Simulation summary

Mg₄HgSSe₄ (Cm) was studied in PBEsol, where its volume equals 26.0 Å³/atom.

Within PBEsol, a Hf_W center in bcc W (1 of 32 replaced) (remark: doubtful: it includes the strain energy of another functional's geometry) is found to have a substitutional energy of -0.20 eV.

Zn₂Cd₂S₃Se (Amm2) was studied in PBE, where its E_f equals -0.70 eV/atom.

a (0001)-oriented intermetallic AuInSn surface (R-3m) (22.9 Å thin film) was studied in r2SCAN, where its E_vac − EF equals 4.32 eV.

A Cd_Ag center in AgCuS (silver copper sulfide) (Cmcm) (1 of 8 replaced) was studied in PBEsol, where its lattice parameter a equals 3.877 Å, its unit-cell parameter b equals 6.731 Å, its unit-cell parameter c equals 8.028 Å, its ⟨d⟩ from the doped site to its 2 NNs equals 2.699 Å and its ΔV_atom/V_atom equals -1.019 %.

Within PBE, the (11-20) surface of TaNbAsP (P3m1) (6.7 Å film) is found to have a surface energy of 2.13 J/m^2.

a (111)-oriented L12 HfAl₃ surface (21.1 Å thin film) was studied in PBEsol, where its average DOS within approximately ±0.2 eV of the Fermi level equals 0.401 states/eV per atom.

Within PBE+D3(BJ), a sheet of Hf2Te3S3 (Pm) (2 layers) (remark: doubtful) is found to have an E_vac − EF of 4.68 eV.

A neutral Mgᵢ center in h-MgO (supercell size: 32 atoms, chemical potential limit: Mg-rich) was studied in r2SCAN (remark: doubtful: it includes the strain energy of another functional's geometry), where its defect formation energy equals 6.26 eV.

Within SevenNet-l3i5 (machine-learned potential), the (001) facet of TiO₂(B) (19.0 Å thin film) is found to have a surface energy of 0.43 J/m^2. In the lab, TiO2 (rutile, P42/mnm) shows a mean surface energy of 2.2 J/m² (surface enthalpy).

The (001) surface of Fe (Fm-3m) (15.4 Å film) was studied in PBEsol (remark: doubtful), where its average DOS within approximately ±0.2 eV of the Fermi level equals 1.904 states/eV per atom.

Within PBE, a neutral Oᵢ center in ordered Hf₀.₅Zr₀.₅C (R-3m) (supercell size: 28 atoms) is found to have an average DOS within approximately ±0.4 eV of the Fermi level of 0.164 states/eV per atom.

Within PBE, ordered Hf₀.₅Ti₀.₅O₂ (I4₁/a) is found to have a highest Γ-point phonon frequency of the simulation cell of 755.4 cm^-1.

a (001)-oriented NaCl-type SnAs surface (8.6 Å thin film) was studied in PBEsol, where its E_vac − EF equals 4.35 eV.

A neutral Va_Si center (site 1 of 6) in Ti₃TaSi₈ (titanium tantalum silicide) (Cm) (supercell size: 24 atoms) was studied in r2SCAN, where its average DOS within approximately ±0.4 eV of the Fermi level equals 0.268 states/eV per atom.

Within HSE03, a freestanding sheet of PtS₂ (platinum sulfide) (P-3m1) (N = 4 layers) is found to have a calculated band gap Eg of 0.76 eV. Experiment gives PtS2 (1T layered, P-3m1) a band gap of 1.03 eV (few layers, film, 3.8 nm, 77 K, STS).